According to DFT (r2SCAN), CoGaF6 in R-3 has a lowest optical phonon at the zone centre (negative if imaginary) of -839.2 cm⁻¹.

According to DFT (PBEsol), La2PtNiB2N2 in P-4m2 has a bulk modulus of 175 GPa.

According to TM, LiZrIrPb in F-43m (fixed LiZrIrSn cell) has a computed smallest direct gap of 2.026 eV.

At the PET-OMAD-S (machine-learned potential) level, ScPdIn5 in P4/mmm (remark: without LO-TO splitting) shows a top optical phonon of 188 cm-1.

At the DFT (PBEsol) level, La3YSc4Sb4 in I4mm (remark: without LO-TO splitting) shows a top optical phonon of 239 cm-1.

At the EAM (force field) level, NiPt2Fe in P4/mmm shows a highest zone-centre vibration of the computed cell of 240.0 cm⁻¹.

At the DFT (LDA) level, rock-salt MgO shows a mean electronic relative permittivity of 3.098, a long-wavelength refractive index (mean over directions) of 1.760 and a birefringence (extraordinary less ordinary index) of 0.000. In the lab, it shows an electronic permittivity of 2.95 (rocksalt, single crystal, 295 K, infrared reflectance) and a refractive index of 1.7 (infrared material).

According to DFT (PBEsol), Sn3Si2Ge in Imm2 ((001) biaxial strain, ε = -0.5%) has a computed band gap of 0.2 eV.

At the r2SCAN+D3(BJ)-ATM level, ordered Na0.5Rb0.5BiSe2 in C2 (fixed NaRbBi2S4 cell) (remark: doubtful) shows a mean electronic relative permittivity of 8.083 and a long-wavelength refractive index (mean over directions) of 2.843.

At the DFT (r2SCAN) level, NbPt in Pmma (+1.6% uniaxial strain along [001]) (remark: without LO-TO splitting) shows a top optical phonon of 205 cm-1.

At the DFT (r2SCAN) level, ordered Hg0.25Mg0.75Te in Amm2 shows a computed band gap of 1.3 eV.

According to DFT (PBEsol), KSrHgBi in F-43m has a lowest optical phonon at the zone centre (negative if imaginary) of 39.55 cm⁻¹ and a birefringence (extraordinary less ordinary index) of 0.000.

According to DFT (PBEsol), BaAgInSn2 in Imm2 has a phonon-limited resistivity at 300 K of 30 μΩ cm.

According to MACE-MPA-0 (machine-learned potential), CaFeCoP2 in I-4m2 has a shear modulus (Hill average) of 55.35 GPa, a Young's modulus (Hill average) of 119.5 GPa, an elastic constant C11 of 221.6 GPa, an elastic constant C12 of 35.82 GPa, an elastic constant C13 of 19.60 GPa and an elastic constant C33 of 26.18 GPa.

At the OFR2 level, OsP4 in C2221 shows a mean electron mass of 0.35 m_e.

At the DFT (LDA) level, LaPtSb in P63mc shows an energy of formation of -1.2 eV/atom.

According to DFT (r2SCAN), Ca2ScNbO6 in R-3 has an energy of formation of -3.4 eV/atom.

At the HSE06+D3 level, TiBr2 in R3m shows a lowest optical phonon at the zone centre (negative if imaginary) of 126.9 cm⁻¹.

According to hybrid DFT (HSE06), ordered CaHg0.5Zn0.5Se2 in R3m (fixed Ca2HgZnS4 cell) has a computed band gap of 1.7 eV.

At the vdW-DF2 level, LiI in P-3m1 (+1% strain applied along the [1-100] axis) shows an energy relative to the unstrained cell of 0.139 meV/atom and a uniaxial stress, positive in tension of 0.141 GPa.

According to HISS+SOC, Tl2SnCd2Te4 in C2/m has a computed band gap of 1.0 eV.

According to GFN1-xTB (tight binding), GeSiC2 in P-6m2 (+1.5% uniaxial strain along [1-100]) (remark: doubtful: it relaxed to a cell whose proportions differ from the given one's by over 8%) has a volume of 18 Å³/atom.

According to revTPSS, orthorhombic CrB has a density of states within about 0.2 eV of the Fermi level of 0.651 states/eV per atom and a mean Fermi velocity of 3.435 10⁵ m/s.

According to WC, MgLaPd2 in P4/mmm (remark: without LO-TO splitting) has a top optical phonon of 266 cm-1.

At the DFT (r2SCAN) level, Ta2VMoC4 in R3m shows an energy of formation of -0.5 eV/atom.

According to hybrid DFT (HSE06), HfVP in P-62m has a density of states within about 0.2 eV of the Fermi level of 0.194 states/eV per atom, a spin polarisation near the Fermi level of -50.38 % and a largest spin moment on one atom of 1.538 μB.

At the DFT (LDA) level, BaPt2As2 in I4/mmm shows a density of states within about 0.2 eV of the Fermi level of 0.474 states/eV per atom.

At the optB88-vdW level, NbMnFe in Imma shows a density of states within about 0.2 eV of the Fermi level of 1.303 states/eV per atom.

At the mBEEF level, MgPt2Ga in I4/mmm shows a volume of 14 Å³/atom.

According to TM, AlNbO4 in Cmmm ((100) biaxial strain, ε = -1%) has an energy relative to the unstrained cell of 4.189 meV/atom and a mean in-plane stress, positive in tension of -6.443 GPa.

At the DFT (PBEsol) level, NiB in Cmcm (strained +1.5% in shear between [010] and [100]) (remark: without LO-TO splitting) shows a top optical phonon of 789 cm-1.

According to MACE-MPA-0 (machine-learned potential), HfSnO4 in C2/c ((100) biaxial strain, ε = -0.75%) has an energy relative to the unstrained cell of 1.616 meV/atom and a mean in-plane stress, positive in tension of -2.992 GPa.